Computed values

Compound; Symmetry; Case; Theory; Remark; Bulk modulus [GPa]; lab value
spinel Ge3N4; -; -; PBEsol; -; 235; bulk modulus = 295 GPa (γ, spinel, equation of state)
ScInAl2N4; Ama2, no. 40; -; PET-OMat-S (machine-learned potential); -; 152; -
Zn2AsBr; R3m, no. 160; -; PET-OMat-S (machine-learned potential); doubtful: it relaxed to a cell whose proportions differ from the given one's by over 8%; 28; -
Sc3InN4; Pm-3m, no. 221; -; SevenNet-0 (machine-learned potential); -; 200; -
Ni3Pd3Sn2; Pm; -; PET-OMat-S (machine-learned potential); -; 154; -
CsCl-type RuSi; -; -; RPBE; -; 249; -
WNbC; P3m1; -; PET-OMat-S (machine-learned potential); -; 251; -
InGaNAs; P3m1, no. 156; -; PBE; -; 66; -
MgZnAl4O8; F-43m, no. 216; -; PBEsol; -; 197; -
CuIn2Sn2; I4/mmm, no. 139; -; PET-OMAD-S (machine-learned potential); -; 52; -
YGa2AlO6; R3; -; MACE-MPA-0+D3(BJ) (machine-learned potential); -; 171; -
fcc Ir; Fm-3m; -; BLYP; -; 298; bulk modulus = 355 GPa (fcc, 300 K)
Nb3Se4; P63/m, no. 176; in the Nb3Te4 lattice; r2SCAN; -; 12; -
rock-salt YTe; Fm-3m, no. 225; -; PBEsol; -; 70; bulk modulus = 67 GPa (powder, high-pressure energy-dispersive XRD)
ZrSiTe; P4/nmm, no. 129; -; MACE-MPA-0 (machine-learned potential); -; 39; bulk modulus = 40.9 GPa (single crystal, high-pressure single-crystal X-ray diffraction)
Hf2S3Se; P3m1; -; PBE+D3(BJ); -; 39; -
Mg3PdCo8; P-4m2, no. 115; -; EAM (force field); -; 143; -
TaCu; Pm-3m, no. 221; -; PBEsol; -; 206; -
NbW3S8; P-6m2, no. 187; -; GFN1-xTB (tight binding); -; 60; -
Sc2GaAlN4; Cm, no. 8; -; PET-OMat-S (machine-learned potential); -; 198; -
NbW5; Cmmm, no. 65; -; PBEsol; -; 296; -
gray tin (Sn); -; -; LDA; -; 46; bulk modulus = 43 GPa (diamond cubic (alpha))
ReMoO6; P4/mmm, no. 123; -; LDA; -; 255; -
NiTi2S2Se2; Cm, no. 8; -; GFN1-xTB (tight binding); doubtful: it relaxed to a cell whose proportions differ from the given one's by over 8%; 62; -